Simulation summary

HSE gives triclinic Cd5Hg2ZnS8 [P1] a calculated width of the largest electronic gap close to E_F of 1.745 eV and a calculated energy separation between the highest filled and lowest empty states of 1.745 eV. DD-RSH-CAM predicts that N-site P (PN) (site 2 of 3) in monoclinic YWN3 [Pm] (1 in 21) has a calculated width of the largest electronic gap close to E_F of 1.724 eV and a calculated energy separation between the highest filled and lowest empty states of 1.724 eV. PBEsol+U predicts that neutral S on the Ni site (SNi) (site 1 of 2) in triclinic LiNiSO4F [P-1] (32-atom cell) (remark: doubtful) has a calculated width of the largest electronic gap close to E_F of 1.177 eV. MVS predicts that rhombohedral KNa2ScBr6 [R3] has a calculated width of the largest electronic gap close to E_F of 4.008 eV and a calculated energy separation between the highest filled and lowest empty states of 4.008 eV. DD-PBE0 gives Li-site Co (CoLi) in rhombohedral LiSc2NbO6 [R3] (1 in 4) (remark: doubtful) a calculated width of the largest electronic gap close to E_F of 2.368 eV. N12-SX predicts that Mn substituting for Ge (6-fold site) in Ge3N4 [I41/amd] (1 in 12) has a calculated width of the largest electronic gap close to E_F of 2.441 eV, a calculated energy separation between the highest filled and lowest empty states of 2.441 eV, a total magnetic moment per cell of 3 μ_B and a largest single-site spin moment (m_max) of 2.760 μ_B. DD-RSH-CAM+SOC predicts that tetragonal SnGe5Si2 [I-4] has a calculated width of the largest electronic gap close to E_F of 0.580 eV and a calculated energy separation between the highest filled and lowest empty states of 0.580 eV. r²SCAN+D3(BJ) gives a neutral H interstitial (H_{i}) in tetragonal BaMgAsH [P4/nmm] (32-atom cell) a calculated width of the largest electronic gap close to E_F of 0.476 eV and a calculated energy separation between the highest filled and lowest empty states of 0.474 eV. HSE gives tetragonal Ga2SnTe [I-42d] a calculated width of the largest electronic gap close to E_F of 0.604 eV and a calculated energy separation between the highest filled and lowest empty states of 0.604 eV. DD-RSH-CAM gives O-site S (SO) (site 1 of 2) in rhombohedral Mg3WO6 [R-3] (8.33% S) a calculated width of the largest electronic gap close to E_F of 4.906 eV and a calculated energy separation between the highest filled and lowest empty states of 4.906 eV. HSE predicts that Te substituting for Br in Ca4N2BrI [R-3m] (1 in 4) has a calculated width of the largest electronic gap close to E_F of 3.211 eV and a calculated energy separation between the highest filled and lowest empty states of 0.000 eV. MGGAC predicts that Fe substituting for Zn in KLiZnO2 [C2/m] (1 in 6) has a calculated width of the largest electronic gap close to E_F of 1.602 eV and a calculated energy separation between the highest filled and lowest empty states of 0.815 eV. DD-RSH-CAM gives O-site S (SO) in tetragonal Na2TlPO4 [I-42m] (1 in 16) a calculated width of the largest electronic gap close to E_F of 5.542 eV and a calculated energy separation between the highest filled and lowest empty states of 5.542 eV. SCAN0 predicts that Se-site Sb (SbSe) (site 1 of 3) in triclinic SeS (selenium monosulfide) [P1] (1 in 12) (remark: doubtful: a missing or small moment may come from starting with too little spin, or none) has a calculated width of the largest electronic gap close to E_F of 1.529 eV, a calculated energy separation between the highest filled and lowest empty states of 0.000 eV, a total magnetic moment per cell of 0.000 μ_B and a largest single-site spin moment (m_max) of 0.000 μ_B. HSE gives Sn-site Al (AlSn) in tetragonal Sn2Si5Ge7 [I-4m2] (1 in 4) a calculated width of the largest electronic gap close to E_F of 0.421 eV and a calculated energy separation between the highest filled and lowest empty states of 0.000 eV. HSE gives Ge-site Al (AlGe) in monoclinic Na2GeHfSe4 [P2/m] (1 in 4) a calculated width of the largest electronic gap close to E_F of 1.157 eV and a calculated energy separation between the highest filled and lowest empty states of 0.000 eV. r²SCAN gives a neutral I vacancy in Ba2CN2BrI [Cm] (28-atom cell) a calculated width of the largest electronic gap close to E_F of 2.826 eV and a calculated energy separation between the highest filled and lowest empty states of 0.700 eV. HSE predicts that Hg-site In (InHg) in monoclinic Sr2HgO2Br2 [C2/m] (1 in 4) has a calculated width of the largest electronic gap close to E_F of 2.733 eV, a calculated energy separation between the highest filled and lowest empty states of 0.970 eV, a total magnetic moment per cell of 1 μ_B and a largest single-site spin moment (m_max) of 0.203 μ_B. rVV10 predicts that the neutral Se vacancy (VSe) (site 1 of 3) in triclinic SrAg2SiSSe3 [P1] (32-atom cell) has a calculated width of the largest electronic gap close to E_F of 0.933 eV and a calculated energy separation between the highest filled and lowest empty states of 0.933 eV. HISS gives B-site Be (BeB) in a sheet of UB2O6 (uranyl metaborate) (1 in 6) a calculated width of the largest electronic gap close to E_F of 3.900 eV, a total magnetic moment per cell of 1 μ_B and a largest single-site spin moment (m_max) of 0.560 μ_B. HSE predicts that orthorhombic InGa5P2As4 [Pmm2] has a calculated width of the largest electronic gap close to E_F of 1.401 eV and a calculated energy separation between the highest filled and lowest empty states of 1.401 eV. Measurements on undoped MgWO4 (P2/c) find a band gap of 4.95 eV (77 K, excitation threshold of thermally stimulated luminescence). HSE gives W-site Lu (LuW) in wolframite-type magnesium tungsten oxide (1 in 8) a calculated width of the largest electronic gap close to E_F of 2.250 eV, a calculated energy separation between the highest filled and lowest empty states of 1.831 eV, a total magnetic moment per cell of 3 μ_B and a largest single-site spin moment (m_max) of 0.807 μ_B. In the lab, Ba2In2O5 (Ima2) shows an optical gap of 2.94 eV (at an unstated temperature, by diffuse reflectance spectroscopy, on a polycrystal). HSE predicts that orthorhombic Ba2In2O5 (barium indate) [Pmm2] has a calculated width of the largest electronic gap close to E_F of 1.662 eV and a calculated energy separation between the highest filled and lowest empty states of 1.662 eV. When undoped Ag2In2SiS6 (Cc) is measured, the optical gap is 2.06 eV (single crystal, 200 K). r²SCAN predicts that Al substituting for Si in Ag2In2SiS6 [Cc] (1 in 4) has a calculated width of the largest electronic gap close to E_F of 1.367 eV and a calculated energy separation between the highest filled and lowest empty states of 0.000 eV.